- tetragonal MnP$_2$O$_6$ [I$\bar{4}$2m]: r2SCAN volume 20.3 Å³/atom; vs lab value: MnP2O6 (C2/c): volume = 12.59 Å³/atom (diffraction)
- trigonal NH$_4$Sn$_2$I$_5$ [P31m]: r2SCAN volume 33.6 Å³/atom
- D024 HfPd$_3$ [P6$_3$/mmc]: r2SCAN volume 15.8 Å³/atom; vs lab value: volume = 15.57 Å³/atom (diffraction)
- PtAc6I10 [P-1]: r²SCAN+rVV10 volume 45.6 Å³/atom